Compound & Space group & System & Functional & Remark & Computed lowest direct bandgap [eV] & expt. \\
\hline
InGa₂Al₂As₅ & I4̄m2 & (100) surface plane, 6.1 Å film & DFT-PBEsol & doubtful: the gap is so narrow that the bands may be crossed or inverted & 0.610 & - \\
ordered In₀.₂₅Al₀.₇₅N & Cm & - & HSE06@PBE & - & 3.483 & - \\
ordered Hf₀.₅Ti₀.₅O₂ & I4̄m2 & (100) surface plane, 5.8 Å film & PW91 & doubtful: the cells may differ in a second way, such as a distortion that only some of them made, so their differences needn't come from the stated change & 2.768 & - \\
rock-salt RbBr & Fm-3m & (001) surface, 13.6 Å film & DFT-HSE06 & - & 5.346 & bulk RbBr (rock salt, Fm-3m): band gap = 7.2 eV (mostly low-temperature values) \\
TiSn3S7Se & Cm & - & DFT-HSE06 & - & 1.205 & - \\
Zn2STe & P3m1 & (11-20) surface, 8.1 Å film & PBEsol+D3(BJ) & - & 1.993 & - \\
ordered Ge₀.₇₅Si₀.₂₅ & P6₃mc & (101̄0) surface plane, 10.3 Å film, hydrogen-capped & DFT-PBEsol & - & 0.726 & - \\
alpha-quartz SiO2 & P3121 & (0001) surface, 9.1 Å film & revTPSS & - & 4.014 & bulk SiO2 (P42/mnm): optical gap = 8.75 eV (single crystal, 290 K, optical absorption threshold) \\
monoclinic Ag₂CO₃ & - & (001) surface plane, 15.0 Å film & HSE06@PBE & - & 2.232 & - \\
ScCl₃ & R3̄ & - & DFT (LDA) & - & 3.688 & - \\
ordered MoS₁.₅Se₀.₅ & P2/m & two-dimensional (2D) nanosheet, 1 layer & DFT-r2SCAN & - & 1.815 & - \\
alpha-PbF2 & Pnma & (010) surface, 5.8 Å film & HSE06@PBE & - & 5.668 & bulk PbF2 (Fm-3m): band gap = 5.84 eV (298 K, reflectance) \\
ordered InP₀.₅Sb₀.₅ & P3m1 & (112̄0) surface plane, 6.7 Å film & HSE06+D3(BJ) & - & 1.718 & - \\
CuPt-ordered In₀.₅Ga₀.₅P & - & (112̄0) surface plane, 8.0 Å film & PBE+D3(BJ) & - & 1.718 & bulk In0.5Ga0.5P (CuPt-ordered, R3m): band gap = 1.8 eV (298 K, approximate, spontaneously ordered sample) \\
Ga₂AlAs₃ & P3m1 & (112̄0) surface plane, 8.1 Å film & DFT-r2SCAN & - & 1.669 & - \\
ordered Bi₂S₁.₅Se₁.₅ & C2/m & - & PBE0@PBE & - & 1.258 & - \\